Simulation summary

## Y2ScTiO6 (R-3)
HSE results
calculated band gap: 2.24 eV

## TlPbGeO$_3$F (P$\bar{6}$m2)
HSE results
calculated band gap: 3.34 eV

## SrPdCuZn (R3m)
HSE12s results
calculated band gap: 0.00 eV

## MgCdZnHgTe$_4$ (Pmm2)
r²SCAN results
calculated band gap: 1.06 eV

## C$_{10}$H$_6$Br$_2$N$_2$O$_4$ (P$\bar{1}$), at 1 gigapascals
r²SCAN+D3(BJ) results
calculated band gap: 1.50 eV

## KCu4S3 (P4/mmm), -1% biaxial strain in the (001) plane
HSE03 results
calculated band gap: 0.00 eV
observed: unstrained KCu4S3 (P4/mmm): band gap 0 eV (metallic, no gap)

## MgCd$_2$Te$_3$ (Cm), ordered variant in Cm
HSE results
calculated band gap: 2.00 eV

## RuCo$_5$Cu$_2$ (Immm), shear strain of +1.5% between the [001] and [100] directions
GGA-PBEsol results
calculated band gap: 0.00 eV

## Sc$_3$Co$_2$Ga (P4/mmm), antiferromagnetic order between adjacent (110) planes
r²SCAN results
calculated band gap: 0.00 eV

## Lu$_2$ZnPtO$_6$ (C2/m)
r²SCAN results
calculated band gap: 2.15 eV

## MnFe$_3$PtNi (Pmm2)
r²SCAN results
calculated band gap: 0.00 eV

## Sr2Ni4Mg3Zn3 (Cmmm)
HISS results
calculated band gap: 0.00 eV

## Sr2YScAg4Zn4 (C2/m), +3.38% shear strain between [001] and [010]
GGA-PBEsol results
calculated band gap: 0.00 eV

## Pt4SiGe3 (R3m), on the lattice of Sn4SiGe3
MS1 results
remark: doubtful: a control may not isolate what it is meant to, or may not be quite as described
calculated band gap: 0.00 eV

## FePtB$_2$ (Amm2), in the FeCoB$_2$ lattice
r²SCAN+rVV10 results
calculated band gap: 0.00 eV

## HNiO$_2$ (Pmn2$_1$)
HSE results
calculated band gap: 0.00 eV
observed: HNiO2 (phase not stated): optical gap 1.75 eV (approximate, n-type, charged electrode material, optical absorption)